## NaCl-type ZnS
r²SCAN+rVV10 results
V/N: 16.0 Å³ per atom
expt.: ZnS (8-layer polytype, P63mc): volume 19.71 Å³/atom (diffraction)

## KNaLi2Be4Sb3P in Cm
r²SCAN results
remark: doubtful: this method may have relaxed the cell to another structure than the given one
V/N: 20.1 Å³ per atom

## Hg₄STe₃ in Amm2
r²SCAN results
remark: doubtful: two programs disagree under PBEsol
V/N: 33.0 Å³ per atom

## Li-Zr-Ir-Sn compound LiZrIrSn in F4̄3m
GGA-PBEsol results
V/N: 16.5 Å³ per atom

## BiSbTe₂Br₂ in Pm
optB88-vdW results
V/N: 35.4 Å³ per atom

## CdZn₃S₂Se₂ in R3m
GGA-PBEsol results
V/N: 22.0 Å³ per atom

## As₂SSe₂ in R3̄m, (0001) in-plane biaxial strain of -3%
HSE06+D3(BJ) results
V/N: 19.9 Å³ per atom

## In-Sn-Bi compound InSnBi in F4̄3m
r²SCAN results
V/N: 32.3 Å³ per atom

## BaCa₂SiO₅ in P4̄2m
GGA-PBEsol results
V/N: 14.9 Å³ per atom

## CsErS2 in R-3m
r²SCAN results
V/N: 28.7 Å³ per atom

## Hf-Pt-Zn-Hg compound Hf₂Pt₂ZnHg in C2/m, (001) in-plane biaxial strain of +1.6%
GGA-PBEsol results
V/N: 17.9 Å³ per atom

## Hf-W-Au compound HfWAu₈ in Cmmm
HSE results
V/N: 17.6 Å³ per atom

## HfZrMoRh in F-43m
LDA results
V/N: 16.8 Å³ per atom

## HgSiF₆ in R3̄
PET-OMat-S (machine-learned potential) results
V/N: 13.8 Å³ per atom

## ZrTiNb₂Si₂ (zirconium titanium niobium silicide) in P4mm
revTPSS results
V/N: 17.2 Å³ per atom

## Sr₂Ru₂NiIrAs₄ in C222
vdW-DF3-opt2 results
V/N: 19.5 Å³ per atom